{"formula": "zinc-blende CdSe", "sg": "F-43m", "xc": "hybrid DFT (HSE06)", "aggregate shear modulus [GPa]": 16.5, "isotropic Young's modulus [GPa]": 44.7, "isotropic Poisson's ratio": 0.352, "second-order elastic constant C11 [GPa]": 63.1, "second-order elastic constant C12 [GPa]": 43.8, "second-order elastic constant C13 [GPa]": 43.8, "measured": "CdSe (F-43m): Young's modulus 53 GPa (film, on GaSb (211)B substrate, nanoindentation); CdSe (P63mc): shear modulus 15.3 GPa, Poisson's ratio 0.37"}
{"formula": "CaMgSiO4 olivine", "xc": "RPBE", "aggregate shear modulus [GPa]": 50.5, "isotropic Young's modulus [GPa]": 127, "isotropic Poisson's ratio": 0.263, "second-order elastic constant C11 [GPa]": 132, "second-order elastic constant C12 [GPa]": 62.9, "second-order elastic constant C13 [GPa]": 46.8, "measured": "shear modulus 55.2 GPa (monticellite (olivine), single crystal, 298 K, isotropic average)"}
{"formula": "rock-salt BaS", "sg": "Fm-3m", "xc": "revTPSS", "aggregate shear modulus [GPa]": 25.1, "isotropic Young's modulus [GPa]": 63.0, "isotropic Poisson's ratio": 0.257, "second-order elastic constant C11 [GPa]": 97.2, "second-order elastic constant C12 [GPa]": 16.3, "second-order elastic constant C13 [GPa]": 16.3}
{"formula": "β-HfB2O5", "xc": "PBE+D3", "aggregate shear modulus [GPa]": 139, "isotropic Young's modulus [GPa]": 345, "isotropic Poisson's ratio": 0.245, "second-order elastic constant C11 [GPa]": 394, "second-order elastic constant C12 [GPa]": 137, "second-order elastic constant C13 [GPa]": 104}
{"formula": "GdFeO3", "sg": "Pnma", "xc": "RPBE", "aggregate shear modulus [GPa]": 64.9, "isotropic Young's modulus [GPa]": 170, "isotropic Poisson's ratio": 0.312, "second-order elastic constant C11 [GPa]": 236, "second-order elastic constant C12 [GPa]": 122, "second-order elastic constant C13 [GPa]": 110}
{"formula": "Nb2SnC MAX phase", "sg": "P63/mmc", "xc": "LAK", "aggregate shear modulus [GPa]": 79.0, "isotropic Young's modulus [GPa]": 203, "isotropic Poisson's ratio": 0.284, "second-order elastic constant C11 [GPa]": 243, "second-order elastic constant C12 [GPa]": 88.6, "second-order elastic constant C13 [GPa]": 124, "measured": "Young's modulus 216 GPa (211 MAX phase)"}
{"formula": "AlB2-type ScB2", "sg": "P6/mmm", "xc": "vdW-DF3-opt2", "aggregate shear modulus [GPa]": 200, "isotropic Young's modulus [GPa]": 448, "isotropic Poisson's ratio": 0.122, "second-order elastic constant C11 [GPa]": 505, "second-order elastic constant C12 [GPa]": 51.0, "second-order elastic constant C13 [GPa]": 72.9, "measured": "Young's modulus 480 GPa (experiment quoted from Levchenko et al.)"}
{"formula": "bismuthinite (Bi2S3)", "sg": "Pnma", "xc": "revPBE+D3", "aggregate shear modulus [GPa]": 26.6, "isotropic Young's modulus [GPa]": 67.3, "isotropic Poisson's ratio": 0.265, "second-order elastic constant C11 [GPa]": 75.8, "second-order elastic constant C12 [GPa]": 30.6, "second-order elastic constant C13 [GPa]": 27.5, "measured": "Young's modulus 41.5 GPa"}
{"formula": "Be", "sg": "P63/mmc", "xc": "r2SCAN+rVV10", "aggregate shear modulus [GPa]": 168, "isotropic Young's modulus [GPa]": 348, "isotropic Poisson's ratio": 0.0367, "second-order elastic constant C11 [GPa]": 331, "second-order elastic constant C12 [GPa]": 27.5, "second-order elastic constant C13 [GPa]": 2.7, "measured": "shear modulus 144.8 GPa, Young's modulus 287 GPa (293 K), Poisson's ratio 0.08 (I-70A commercial grade), C11 292.3 GPa (hcp, single crystal, 298 K), C12 26.8 GPa (single crystal, 300 K), C13 14 GPa (hcp, single crystal, 298 K)"}
{"formula": "α-MoSi2", "xc": "PBE+D3", "aggregate shear modulus [GPa]": 196, "isotropic Young's modulus [GPa]": 455, "isotropic Poisson's ratio": 0.160, "second-order elastic constant C11 [GPa]": 422, "second-order elastic constant C12 [GPa]": 124, "second-order elastic constant C13 [GPa]": 96.1, "measured": "shear modulus 166.5 GPa (tetragonal, sample density 6.041 g/cm3, about 97% dense), Young's modulus 407 GPa, Poisson's ratio 0.17 (ceramic), C11 410 GPa (C11b, single crystal, 0 K values), C12 104.2 GPa, C13 83.8 GPa"}
{"formula": "C16 Zr2Ni", "sg": "I4/mcm", "xc": "r2SCAN+D3", "aggregate shear modulus [GPa]": 18.5, "isotropic Young's modulus [GPa]": 53.0, "isotropic Poisson's ratio": 0.430, "second-order elastic constant C11 [GPa]": 172, "second-order elastic constant C12 [GPa]": 138, "second-order elastic constant C13 [GPa]": 90.9, "measured": "C11 154.77 GPa (single crystal, 293 K), C12 128.2 GPa (single crystal, 293 K), C13 85.7 GPa (single crystal, 293 K); Zr2Ni (I4/mcm): Young's modulus 76.82 GPa (polycrystal, film, nanoindentation)"}
{"formula": "brownmillerite-type Sr2Co2O5", "sg": "Ima2", "xc": "LAK", "aggregate shear modulus [GPa]": 49.3, "isotropic Young's modulus [GPa]": 128, "isotropic Poisson's ratio": 0.293, "second-order elastic constant C11 [GPa]": 160, "second-order elastic constant C12 [GPa]": 81.6, "second-order elastic constant C13 [GPa]": 70.0}
{"formula": "cubic perovskite KMgF3", "xc": "r2SCAN+D3", "aggregate shear modulus [GPa]": 53.5, "isotropic Young's modulus [GPa]": 131, "isotropic Poisson's ratio": 0.229, "second-order elastic constant C11 [GPa]": 156, "second-order elastic constant C12 [GPa]": 43.1, "second-order elastic constant C13 [GPa]": 43.1, "measured": "shear modulus 48.8 GPa, Poisson's ratio 0.233 (perovskite, single crystal, 293 K, Hill average of single-crystal constants, ultrasonic pulse), C11 138 GPa, C12 43.6 GPa"}
{"formula": "alpha-Mn3O4", "xc": "RPBE", "aggregate shear modulus [GPa]": 40.6, "isotropic Young's modulus [GPa]": 107, "isotropic Poisson's ratio": 0.320, "second-order elastic constant C11 [GPa]": 226, "second-order elastic constant C12 [GPa]": 71.2, "second-order elastic constant C13 [GPa]": 69.3}
{"formula": "pyrite-type NiS2", "sg": "Pa-3", "xc": "PBE0", "aggregate shear modulus [GPa]": 67.3, "isotropic Young's modulus [GPa]": 161, "isotropic Poisson's ratio": 0.199, "second-order elastic constant C11 [GPa]": 180, "second-order elastic constant C12 [GPa]": 43.7, "second-order elastic constant C13 [GPa]": 43.7}
{"formula": "YNi2B2C", "sg": "I4/mmm", "xc": "PBE+D3", "aggregate shear modulus [GPa]": 79.0, "isotropic Young's modulus [GPa]": 209, "isotropic Poisson's ratio": 0.321, "second-order elastic constant C11 [GPa]": 295, "second-order elastic constant C12 [GPa]": 148, "second-order elastic constant C13 [GPa]": 146, "measured": "C11 284 GPa (single crystal, 300 K, ultrasonic time of flight), C12 145 GPa (300 K, time of flight), C13 125 GPa (single crystal, 300 K, resonant ultrasound spectroscopy)"}